Computed values

Formula	Space group	System	experiment	Functional	Remark	Result
Sn2S3Se	P3m1	-	-	PBE+D3(BJ)	-	lattice constant a 3.709 Å; lattice constant c 11.71 Å; density 4.909 g/cm³; mean distance to the nearest neighbour 2.612 Å
MgZnO2	R3m	ε_biax = +1.5% in the (0001) plane	-	WC	-	volume 12 Å³/atom
B2 CdAu	Pm-3m	-	formation enthalpy -37.8 kJ/mol, or -0.196 eV/atom	LDA	-	formation energy -0.2 eV/atom
Si6GeC5	P31m	+3% uniaxial strain along [11-20]	-	PBEsol+D3(BJ)	-	electron effective mass 0.31 m_e
Ni2PI	Cm	ε_biax = +1.2% in the (001) plane	-	PET-MAD-S 1.6 (machine-learned potential)	-	volume 18 Å³/atom
CsNaF2	R-3m	+1% biaxial strain in the (0001) plane	-	GGA-PBE	-	electron effective mass 0.45 m_e
Mg3PAs	Pmm2	+3% biaxial strain in the (010) plane	-	LDA	-	energy relative to the unstrained cell 13.11 meV/atom; mean in-plane stress, positive in tension 2.974 GPa
LiNbOH3	P-1	-	-	GGA-PBE	-	density of states within about 0.4 eV of the Fermi level 0.156 states/eV per atom
TaSi2C3	I-4m2	-	-	r²SCAN	-	volume 12 Å³/atom
CrCoI4	Cmmm	at 2 GPa	-	LDA	-	theoretical band gap 0.0 eV
CdAl2Se4	Fd-3m	on the lattice of CdCr2Se4	-	r²SCAN	-	Poisson's ratio (Hill average) 0.330; longitudinal speed of sound in a polycrystal 4.772 km/s; transverse speed of sound in a polycrystal 2.403 km/s; elastic Debye temperature 283.8 K
SnGe4	I-4m2	+1.5% shear strain between [100] and [001]	-	GGA-PBE	-	density of states within about 0.2 eV of the Fermi level 0.066 states/eV per atom; energy relative to the unstrained cell 0.729 meV/atom; shear stress 0.609 GPa
MgCd2ZnO4	Pm	+5.4% shear strain between [100] and [010]	-	RPBE	-	theoretical band gap 0.7 eV
413 MAX phase Ti4AlN3	-	ε_biax = -0.8% in the (0001) plane	-	GFN1-xTB (tight binding)	-	energy relative to the unstrained cell 1.488 meV/atom; mean in-plane stress, positive in tension -3.053 GPa
Hf3Si3N8	Pm	-	-	PET-OMat-S (machine-learned potential)	-	lowest optical phonon at the zone centre (negative if imaginary) -60.04 cm⁻¹
orthorhombic tridymite (SiO2)	C2221	-	SiO2 (quartz, P3121): band gap 9.0 eV (approximate)	GGA-PBEsol	-	theoretical band gap 5.5 eV
Cd5SSe4	R3m	ε_biax = +2% in the (001) plane	-	Stillinger-Weber (force field)	-	volume 28 Å³/atom
Ag2CoSnO4	C2/m	FM ordering	-	LDA	doubtful: it includes the strain energy of another functional's geometry	formation energy -1.0 eV/atom
PtGe	F-43m	-	-	GGA-PBEsol	-	density of states within about 0.2 eV of the Fermi level 0.426 states/eV per atom; mean Fermi velocity 9.435 10⁵ m/s; energy relative to the Pnma structure 384.4 meV/atom
Mg2GeSiO6	R3	-	-	r²SCAN	-	electron effective mass 0.43 m_e
TiHfCN	P4/mmm	ε_biax = +2.25% in the (001) plane	-	GGA-PBE	-	lowest optical phonon at the zone centre (negative if imaginary) 208.6 cm⁻¹
FeCoGeSi	P21	+1.5% biaxial strain in the (001) plane	-	GGA-PBE	-	volume 12 Å³/atom
Sn3WS4Se4	-	sheet, on the lattice of Mo3WS4Se4	-	LDA	-	mean distance to the nearest neighbour 2.496 Å; height between the outermost atoms 3.941 Å; mean distance from the Sn site to its 6 nearest neighbours 2.645 Å
Cd4HgS2Te3	Cm	-	-	PBE+D3(BJ)	doubtful: it includes the strain energy of another functional's geometry	formation energy -0.4 eV/atom